GFN1-xTB (tight binding) gives GaAs (space group P42/mnm) a volume of 25.4 A^3/atom. Experimentally, GaAs (F-43m) has a volume of 22.59 Å³/atom (diffraction).
MACE-MPA-0 (machine-learned potential) gives Hf2Ir (space group I4/mcm) a volume of 19.9 A^3/atom.
WC gives TaCaNO2 (space group #99) a volume of 13.1 A^3/atom.
DFT-PBEsol predicts that tetragonal B$_3$N$_2$As (space group I-4m2) (at a pressure of 2.5 GPa) has a volume of 8.1 A^3/atom.
EAM (force field) predicts that hexagonal PtCu$_2$Ag (space group P-6m2) has a volume of 13.9 A^3/atom.
BEEF-vdW gives cubic InLaF$_6$ (space group Fm-3m) a volume of 22.2 A^3/atom.
DFT (r2SCAN) gives tetragonal Zn$_2$NbTi (space group P4/mmm) (ε_[100] = +1%, uniaxial) a volume of 15.5 A^3/atom.
r2SCAN+D3(BJ) gives BaCa2SrNb2O9 (space group P-3m1) a volume of 15.5 A^3/atom.
hybrid DFT (HSE06) predicts that cubic NbAlO$_4$ (space group F-43m) has a volume of 23.4 A^3/atom.
r2SCAN-L gives tetragonal AgNbHf$_2$ (space group P4/mmm) a volume of 19.9 A^3/atom.
DFT-PBEsol predicts that CdGa2Se4 (space group P-42m) has a volume of 25.3 A^3/atom. In the lab, CdGa2Se4 (I-4) shows a volume of 25.28 Å³/atom (diffraction).
PBEsol+D3(BJ) gives monoclinic NaO$_2$Cl (space group C2/c) a volume of 14.2 A^3/atom.
SCAN+rVV10 gives monoclinic CdSr$_2$B$_2$O$_6$ (space group C2/m) a volume of 12.2 A^3/atom.
mBEEF predicts that trigonal Al$_2$In$_4$P$_3$Sb$_3$ (space group P3m1) (ε_[11-20] = +1.6%, uniaxial) has a volume of 28.6 A^3/atom.
rigid-ion Morse (force field) predicts that tetragonal ZnMnO$_2$ (space group P-4m2) has a volume of 12.7 A^3/atom.
DFT (r2SCAN) gives tetragonal Li$_4$OBr$_2$ (space group I4/mmm) (ε_[110] = +0.75%, uniaxial) a volume of 15.1 A^3/atom.